First-principles data

At the isotropic Eliashberg theory in r²SCAN level, Ta3Sb in Pm-3n shows an isotropic Eliashberg Tc (r2SCAN) of 0.1 K. When Ta3Sb (Pm-3n) is measured, the superconducting temperature is 0.72 K (A15).
According to r²SCAN, Rb2HfO3 in Pnma, #62 has a net magnetic moment μ of 0.00 μB per atom.
According to r²SCAN, for the best-conducting or the mean polarisation, Hf2Ti2N3 in C2/m, #12 (remark: above a zero of ε1 at 1.29 eV that is too damped to count) has an energy of the lowest-lying plasmon mode for the most conducting or the mean polarization of 16.24 eV.
At the r²SCAN, for the best-conducting or the mean polarisation level, 312 MAX phase Ti3GeC2 (remark: above a zero of ε1 at 0.81 eV that is too damped to count) shows an energy of the lowest-lying plasmon mode for the most conducting or the mean polarization of 18.09 eV.
According to r²SCAN, the (101) surface of DyPt2Si2 in P4/nmm has an electron work function of 3.45 eV.
According to Boltzmann transport with scattering in proportion to the density of states (r²SCAN's bands fitted to HSE06's, with spin-orbit coupling), HgP2 in P63/mmc has a thermoelectric power of the undoped compound at 600 K, with relaxation time inversely proportional to the density of states of 164 uV/K, a thermoelectric power for 10²¹ electrons/cm³ at 600 K assuming a relaxation time inversely proportional to the density of states of -29 uV/K and a Seebeck coefficient at 600 K and a hole concentration of 10²¹ cm⁻³ with a scattering rate proportional to the density of states of -5 uV/K.
At the r²SCAN, of the electrons alone, at long wavelengths level, KCuO in I4/mmm, #139 shows a birefringence δ of 0.209 and a RI of 1.919.
At the r²SCAN, without spin-orbit coupling, over all directions level, thortveitite-type indium digermanate in C2/m, #12 shows an average electron effective mass of 0.27 m0.
At the HSE level, MnGa2O4 in Fd-3m shows a theoretical lowest direct bandgap of 3.20 eV and a theoretical electronic band gap Eg with SOC included of 3.20 eV.
At the r²SCAN+rVV10 level, a (100)-oriented Er4O4S3 surface in Amm2, #38 shows an E_surf of 1.35 J/m^2.
According to HSE, AgMg2InSe4 in Cm, #8 (temperature: 300) has a phonon thermal conductivity in the direction of highest conductivity at 300 K from HSE06 Boltzmann transport calculations of 2.16 W/m-K, an average lattice thermal conductivity without isotope scattering at 300 K from the Boltzmann transport equation using HSE06 of 1.76 W/m-K, a Γ_4ph/Γ_total of heat-carrying modes (300 K, BTE, HSE06) of 26.2 %, a thermal-conductivity-weighted median phonon mean free path at 300 K from HSE06 BTE calculations of 15.7 nm, an aa component of the lattice thermal conductivity tensor at 300 K (phonon Boltzmann equation, DFT-HSE06) of 1.44 W/m-K and a κph,b (300 K, HSE06 BTE) of 2.16 W/m-K.
According to r²SCAN, orthorhombic copper cadmium germanium sulfide has an atomic volume of 19.8 A^3/atom. In the lab, it shows a volume of 19.85 Å³/atom (diffraction).
According to r²SCAN+rVV10, Ba2Ag2Te3 in C2/m has a r2SCAN Boltzmann-transport lattice thermal conductivity κl along the best-conducting direction at 300 K of 0.57 W/m-K.
According to HSE, BaNi2F6 in P-31m, #162 (temperature: 300) (remark: without scattering by spins) has a phonon thermal conductivity in the direction of highest conductivity at 300 K from HSE06 Boltzmann transport calculations of 3.39 W/m-K, an average lattice thermal conductivity without isotope scattering at 300 K from the Boltzmann transport equation using HSE06 of 3.18 W/m-K, an aa component of the lattice thermal conductivity tensor at 300 K (phonon Boltzmann equation, DFT-HSE06) of 3.39 W/m-K, a κph,b (300 K, HSE06 BTE) of 3.39 W/m-K and a phonon thermal conductivity along c at 300 K from Boltzmann transport calculations with the HSE06 hybrid functional of 2.73 W/m-K.
At the G₀W₀@r²SCAN level, ordered Ge0.25Si0.75 in P-4m2, #115 shows a hole Fermi-surface complexity factor from one-shot GW of 1.7, a mh* (G0W0, lightest direction) of 0.36 m0, a hole mass mh at the G_0W_0 level (max. over directions) of 0.40 m0, an assured hole complexity factor (G0W0) of 1.7 and an assured hole density-of-states effective mass (G0W0) of 0.54 m0.
At the HSE06+D3 level, CdGaPS in R3m, #160 shows a net magnetic moment μ of 0.00 μB per atom.